Simulation summary

We ran DFT-HSE06 on HgReCl6 (C2) and found that its theoretical least direct gap is 2.57 eV. We ran r2SCAN+U on MoVFeO7 (P63) and found that its density is 3.00 g/cm³ and its energy above competing phases is 7 meV/atom. When Zn3As2 (I-42d) is calculated with DFT-HSE06, the theoretical least direct gap is 1.04 eV, the density is 5.60 g/cm³ and the energy above competing phases is 46 meV/atom. As measured, Zn3As2 (I41/acd) has a band gap of 1.0 eV. As measured, Zn3As2 (phase not stated) has a density of 5.528 g/cm³ (298 K). We ran r2SCAN+U+rVV10 fit to orders on NiTlCl3 (Pm-3m) and found that its magnon bandwidth by the fit to orders is 136 meV, its Curie-Weiss temperature by the fit to orders is -627 K and its magnon speed by the fit to orders is 56.9 km/s. We ran DFT-PBE on CrGaF6 (R-3) and found that its energy of formation is -2.61 eV/atom. We ran DFT-r2SCAN on NbCuPb2O5 (Cmm2) and found that its net moment is 0.00 μB/atom. We ran DFT-r2SCAN on LiFeGe (Pmmn) and found that its largest atomic moment is 2.74 μB, its magnetisation is 0.71 T and its size of the spin polarisation at Fermi level is 12 %. When TlBr3 (I4132) is calculated with r2SCAN+rVV10, the density is 4.29 g/cm³, the energy above competing phases is 48 meV/atom and the cohesive energy is 2.23 eV/atom. We ran DFT-PBE on AlMo (P4/nmm) and found that its volume is 15.4 Å³/atom. We ran r2SCAN+rVV10 on NbAgRb2S4 (Pccm) and found that its density is 3.72 g/cm³ and its cohesive energy is 4.14 eV/atom. When KTe (P63/mmc) is calculated with DFT-HSE06, the energy of formation is -0.96 eV/atom. When MnMgS2 (Pnnm) is calculated with DFT-r2SCAN, the density is 3.40 g/cm³, the energy above competing phases is 50 meV/atom and the cohesive energy is 4.06 eV/atom. We ran DFT-r2SCAN on CaGaGe (P63/mmc) and found that its energy of formation is -0.62 eV/atom. We ran r2SCAN+rVV10 on enargite-type Cu3PS4 and found that its net moment is 0.00 μB/atom. We ran DFT-r2SCAN on FeMn3Se5 (P1) and found that its density is 4.57 g/cm³, its energy above competing phases is 96 meV/atom, its cohesive energy is 3.66 eV/atom and its states at Fermi level is 0.42 per eV per atom. We ran DFT-r2SCAN on LiCu (P4/nmm) and found that its energy of formation is 0.02 eV/atom. When Ir2CaB2 (I4/mmm) is calculated with DFT-PBE, the volume is 15.1 Å³/atom. In experiments on Ir2CaB2 (Fddd), the volume is 14.59 Å³/atom (diffraction). When Fe4KO7 (P312) (element: K) is calculated with r2SCAN+U, the mean binding energy of K in the voids is 3.25 eV per atom, the mean voltage on filling with K is 3.25 V, the swelling on filling with K is 2.5 %, the energy above rivals once filled with K is -8 meV per atom and the size of the change of volume for each K atom added is 3.9 Å³. When CrLuF5 (P4/m) is calculated with r2SCAN+U, the theoretical band gap is 3.75 eV. We ran DFT-r2SCAN on YCr2Si2C (P4/mmm) and found that its density is 5.20 g/cm³, its energy above competing phases is 21 meV/atom, its cohesive energy is 5.13 eV/atom and its states at Fermi level is 0.43 per eV per atom. When GaMoO9P2 (P4cc) is calculated with r2SCAN+U (remark: the magnetic order is undecided), the largest atomic moment is 0.43 μB, the magnetisation is 0.00 T and the lead of parallel spins over the best other order is -1 meV per magnetic atom. We ran PBEsol+DMFT at 600 K with a fixed double counting, paramagnetic on Ni2VS4 (C2/m) (double counting: fixed, kelvin: 600) and found that its paramagnet's gap by DMFT is 0.0 eV, its mass enhancement by DMFT is 1.5, its electronic heat capacity coefficient γ by DMFT, per formula unit is 20.8 mJ/(mol K²), its paramagnet's largest lasting local moment along one axis by DMFT is 0.6 μB and its largest instantaneous local moment along one axis by DMFT is 1.94 μB. We ran DFT-r2SCAN on NiGaO5P (C2/m) and found that its bulk modulus is 97 GPa. We ran DFT-HSE06 on AgSO4 (Ibam) and found that its energy of formation is -0.91 eV/atom. We ran DFT-r2SCAN on PdFe2CaO6 (C2/c) and found that its energy of formation is -1.66 eV/atom. When MnLiO2 (C2) is calculated with DFT-r2SCAN, the net moment is 0.00 μB/atom. We ran r2SCAN+rVV10 on VCuBaSe4 (I-4) and found that its net moment is 0.00 μB/atom. When PtTi3Y (P4/nmm) is calculated with optB86b-vdW, the net moment is 0.00 μB/atom. When MoTl4O5 (P63) is calculated with DFT-r2SCAN, the net moment is 0.00 μB/atom. We ran DFT-r2SCAN on Mn2ZnO3 (Imm2) and found that its largest atomic moment is 3.86 μB, its magnetisation is 0.00 T and its lead of parallel spins over the best other order is -191 meV per magnetic atom. When Cr6Cs4S7 (Pm) is calculated with r2SCAN+rVV10, the volume is 26.3 Å³/atom. We ran DFT-HSE06 on TaScSr2O6 (I4/m) and found that its theoretical least direct gap is 5.09 eV.